Calculated properties

| Formula | Space group | Case | Theory | Remark | Result | observed |
|---|---|---|---|---|---|---|
| alpha-silver aluminate | - | +0.75% uniaxial deformation along [11-20] | r²SCAN | - | median photon energy of the optical transitions 5.381 eV; E(ε) − E(0) 0.500 meV/atom; longitudinal stress in uniaxial tension (+) or compression (−) 2.131 GPa | - |
| α-bismuth selenide | - | +3% uniaxial deformation along [1-100] | HSE06+D3 | - | average volume per atom 29.4 Å³ per atom | unstrained Bi2Se3 (R-3m): volume = 28.38 Å³/atom (diffraction) |
| Hf₂Ge | I4/mcm, no. 140 | (110)-plane biaxial strain: +0.8% | r²SCAN | - | lattice parameter a 6.607 Å; cell parameter along the c axis 5.337 Å; density ρ 12.25 g/cm3; average nearest-neighbor distance 2.777 Å; shortest Hf–neighbor distance in the first coordination shell 2.822 Å; longest Hf bond length in the first coordination shell 3.554 Å | unstrained Hf2Ge (I4/mcm): a = 6.595 Å (polycrystal, powder X-ray diffraction) |
| HgPbF₆ | R-3, no. 148 | - | HSE | - | calculated bandgap energy 3.05 eV | - |
| Co2Cu5Ni5 | C2/m | on the lattice of Co2Pt5Ni5 | r²SCAN | - | average nearest-neighbor distance 2.580 Å; average of the 12 shortest interatomic distances from the Cu site 2.627 Å | - |
| In₄Si₃GeO₁₄ | R-3m, no. 166 | - | HSE | - | calculated bandgap energy 3.59 eV | - |
| MnCo4Pt | P2/m | - | SevenNet-0 (machine-learned potential) | - | arithmetic mean of the Voigt and Reuss shear moduli 61.15 GPa; polycrystalline Young's modulus (Hill) 163.8 GPa; Voigt-Reuss-Hill Poisson ratio ν_VRH 0.339; longitudinal wave velocity of the polycrystalline aggregate 4.683 km s⁻¹; transverse wave speed c_T in a polycrystalline solid 2.312 km s⁻¹; Debye temperature from elastic constants 339.9 K | - |
| Hf₄GaSe₈ | F-43m, no. 216 | - | SevenNet-0 (machine-learned potential) | - | bulk modulus B_0 35 GPa | - |
| NbAuGa | P6₃/mmc, no. 194 | - | HISS | - | average volume per atom 16.5 Å³ per atom | - |
| SrOsFeO₆ | P-31m, no. 162 | - | mBEEF | not the ground state | density of electronic states g(E) within roughly 0.4 eV on either side of the Fermi level 0.403 states/eV per atom; spin polarisation of the electronic states near the Fermi level -25.17 %; highest spin magnetic moment among all atomic sites 2.253 μ_B | - |
| NaCaHfNbO₆ | F-43m, no. 216 | in the unit cell of NaSrHfNbO₆ | HSE06@PBE | - | calculated direct band gap 4.408 eV | - |
| americium tribromide (AmBr₃) | P6₃/m, no. 176 | - | HSE | - | highest spin magnetic moment among all atomic sites 5.916 μ_B | - |
| ZrNbMo2Si2 | Pmn21 | - | GGA-PBEsol | - | Debye temperature from elastic constants 501.0 K | - |
| MgScIr4 | F-43m | on the lattice of MgYIr4 | AM05+U | - | calculated bandgap energy 0.00 eV | - |
| GeAl2S4 | C2/m | - | GGA-PBEsol | - | heat of formation -0.84 eV per atom | - |
| V3Hf3GeSi2 | P-62m | - | r²SCAN | - | heat of formation -0.28 eV per atom | - |
| La3Tl | Pm-3m | - | HISS | - | average volume per atom 33.5 Å³ per atom | volume = 32.39 Å³/atom (diffraction) |
| lanthanum cobaltite (LaCoO₃) | P4/mbm, no. 127 | - | WC | - | density of electronic states g(E) within roughly 0.2 eV on either side of the Fermi level 0.823 states/eV per atom; spin polarisation of the electronic states near the Fermi level -78.03 %; highest spin magnetic moment among all atomic sites 1.289 μ_B | - |
| RbIrAsO₆ | P312, no. 149 | - | MACE-MPA-0 (machine-learned potential) | - | wavenumber of the lowest-lying optical phonon at the Brillouin zone centre (negative if imaginary) 58.62 cm⁻¹ | - |
| NaLiCuF6 | P-31m | - | GGA-PBEsol | doubtful | relative energy vs. P312 ordering 209.3 meV/atom | - |
| In₃GaSe₃S | R3m, no. 160 | - | PBE0 | - | calculated direct band gap 1.831 eV | - |
| MoRu₅ | Cmmm, no. 65 | - | r²SCAN | - | average volume per atom 13.9 Å³ per atom | - |
| PdPtNi₂Si₄ | P1, no. 1 | P1 configuration, 67% heteroatomic pairs | r²SCAN | - | average volume per atom 13.5 Å³ per atom | - |
| NaLiRaSnTe₄ | I-4, no. 82 | - | HSE | - | calculated bandgap energy 1.71 eV | - |
| KAgCl₃ | C2/c, no. 15 | - | PET-OMat-S (machine-learned potential) | doubtful: it relaxed to a cell whose proportions differ from the given one's by over 8% | bulk modulus B_0 11 GPa | - |
| scandium niobate (ScNbO₄) | Cmmm, no. 65 | - | HSE | doubtful: it includes the strain energy of another functional's geometry | heat of formation -3.23 eV per atom | - |
| SbAlO₃ | Cm, no. 8 | - | r²SCAN | - | onset of the high-absorption region (α ≥ 10/μm) 4.053 eV; optical reflectivity at a wavelength of 589 nm 14.62 %; real part of the complex refractive index at 589 nm 2.238; optical extinction coefficient at a wavelength of 589 nm 0.000; real part of the complex refractive index at 193 nm 2.334; optical extinction coefficient at a wavelength of 193 nm 1.132 | - |
| Cd₄Sb₂S | I4/mmm, no. 139 | - | r2SCAN+SOC | - | density of electronic states g(E) within roughly 0.2 eV on either side of the Fermi level 0.325 states/eV per atom | - |
| MgZn₅S₄Te₂ | R3, no. 146 | - | GW (G0W0@r2SCAN) | - | calculated bandgap energy 2.75 eV | - |
| AuSnSb | F-43m, no. 216 | - | PBEsol+D3(BJ) | doubtful: it includes the strain energy of another functional's geometry | heat of formation -0.03 eV per atom | - |
| YSbCu₂Te₄ | P2/m, no. 10 | - | AM05 | - | calculated bandgap energy 0.92 eV | - |
| fcc argon | Fm-3m, no. 225 | - | r2SCAN+rVV10 | - | average volume per atom 34.4 Å³ per atom | - |